Fe3PtNi2 (space group P3m1) was studied in r2SCAN meta-GGA, where its density equals 10.76 g/cm³, its mean distance to the nearest neighbour equals 2.515 Å, its lattice constant a equals 2.618 Å, its lattice constant c equals 12.48 Å and its mean distance from the Fe site to its 12 nearest neighbours equals 2.601 Å. Within r2SCAN meta-GGA, Y3AuNiCuAl3 (space group P-6) is found to have a density of 6.351 g/cm³, a mean distance to the nearest neighbour of 2.726 Å, a lattice constant a of 7.062 Å, a lattice constant c of 4.037 Å and a mean distance from the Au site to its 9 nearest neighbours of 2.923 Å. Ra2SrSeS2 (space group C2/c) was studied in DFT (PBEsol), where its density equals 5.683 g/cm³, its mean distance to the nearest neighbour equals 3.131 Å, its lattice constant a equals 7.890 Å, its lattice constant b equals 13.67 Å, its lattice constant c equals 7.887 Å and its β of the conventional cell equals 110.3 °. Within HSE06 hybrid DFT, AuCu2VSe4 (space group P-42m) is found to have a density of 5.914 g/cm³, a mean distance to the nearest neighbour of 2.386 Å, a lattice constant a of 5.723 Å, a lattice constant c of 5.922 Å and a mean distance from the Au site to its 4 nearest neighbours of 2.570 Å. CsNa2SbO4 (space group I-42m) was studied in r2SCAN meta-GGA, where its density equals 4.168 g/cm³, its mean distance to the nearest neighbour equals 2.146 Å, its lattice constant a equals 6.032 Å, its lattice constant c equals 7.987 Å and its mean distance from the Cs site to its 8 nearest neighbours equals 3.109 Å. Within r2SCAN meta-GGA, BaMgPt2Zn (space group I-4m2) is found to have a density of 9.473 g/cm³, a mean distance to the nearest neighbour of 2.787 Å, a lattice constant a of 4.316 Å, a lattice constant c of 11.61 Å and a mean distance from the Zn site to its 4 nearest neighbours of 2.648 Å. AuCu2In (space group I-4m2) was studied in r2SCAN meta-GGA, where its density equals 11.85 g/cm³, its mean distance to the nearest neighbour equals 2.752 Å, its lattice constant a equals 3.892 Å, its lattice constant c equals 8.118 Å and its mean distance from the Cu site to its 12 nearest neighbours equals 2.792 Å. YGaO3 (space group R32) was studied in r2SCAN meta-GGA, where its density equals 5.703 g/cm³, its mean distance to the nearest neighbour equals 2.062 Å, its lattice constant a equals 5.409 Å, its lattice constant c equals 14.25 Å and its mean distance from the Y site to its 6 nearest neighbours equals 2.269 Å. CoFBr (space group P2_1/m) was studied in r2SCAN+rVV10, where its density equals 4.723 g/cm³, its mean distance to the nearest neighbour equals 2.184 Å, its lattice constant a equals 5.612 Å, its lattice constant b equals 3.477 Å, its lattice constant c equals 6.018 Å and its β of the conventional cell equals 109.0 °. LaBiV2O8 (space group I-4m2) was studied in r2SCAN meta-GGA, where its density equals 5.403 g/cm³, its mean distance to the nearest neighbour equals 1.836 Å, its lattice constant a equals 7.389 Å, its lattice constant c equals 6.505 Å, its mean distance from Bi to its 8 nearest neighbours equals 2.468 Å and its mean distance from La to its 8 nearest neighbours equals 2.494 Å. Within r2SCAN meta-GGA, BaHfP2 (space group R-3m) is found to have a density of 6.381 g/cm³, a mean distance to the nearest neighbour of 2.809 Å, a lattice constant a of 3.965 Å, a lattice constant c of 21.66 Å and a mean distance from the P site to its 3 nearest neighbours of 2.686 Å. Measurements on HfB2 (P6/mmm) find a density of 11.21 g/cm³ and a = 3.141 Å (hexagonal). Within r2SCAN meta-GGA, AlB2-type HfB2 (space group P6/mmm) is found to have a density of 11.21 g/cm³, a mean distance to the nearest neighbour of 2.044 Å, a lattice constant a of 3.136 Å, a lattice constant c of 3.480 Å and a mean distance from Hf to its 12 nearest neighbours of 2.511 Å. Within HSE06 hybrid DFT, Ba2MgV2O8 (space group R-3m) is found to have a density of 4.633 g/cm³, a mean distance to the nearest neighbour of 1.847 Å, a lattice constant a of 5.712 Å, a lattice constant c of 20.12 Å and a mean distance from the Mg site to its 6 nearest neighbours of 2.411 Å. Measurements on NbSe2 (P63/mmc) find a density of 6.3 g/cm³ (hexagonal, 298 K) and a = 3.442, c = 12.54 Å (diffraction). NbSe2 (space group P6_3/mmc) was studied in r2SCAN meta-GGA, where its density equals 5.426 g/cm³, its mean distance to the nearest neighbour equals 2.606 Å, its lattice constant a equals 3.510 Å, its lattice constant c equals 14.39 Å and its mean distance from the Nb site to its 6 nearest neighbours equals 2.606 Å. Within r2SCAN meta-GGA, InSiO3 (space group P-31m) is found to have a density of 4.696 g/cm³, a mean distance to the nearest neighbour of 1.763 Å, a lattice constant a of 5.198 Å, a lattice constant c of 5.769 Å and a mean distance from Si to its 3 nearest neighbours of 1.661 Å. La2B3C (space group Imm2) was studied in r2SCAN meta-GGA, where its density equals 6.920 g/cm³, its mean distance to the nearest neighbour equals 2.139 Å, its lattice constant a equals 3.164 Å, its lattice constant b equals 8.942 Å, its lattice constant c equals 5.465 Å and its mean distance from the La site to its 12 nearest neighbours equals 2.886 Å.